1. CsDyCdSe3 (space group Cmcm): optB86b-vdW cell parameter a 4.240 angstrom, unit cell dimension b 15.821 angstrom, lattice parameter c 11.039 angstrom; vs experiment: a = 4.242, b = 15.827, c = 11.083 Å (153 K, diffraction, on the paper's own axes)
2. delafossite LaCuO$_2$ (space group R$\bar{3}$m, No. 166): HSE06+D3 cell parameter a 3.795 angstrom, lattice parameter c 16.931 angstrom; vs experiment: a = 3.833, c = 17.092 Å (delafossite)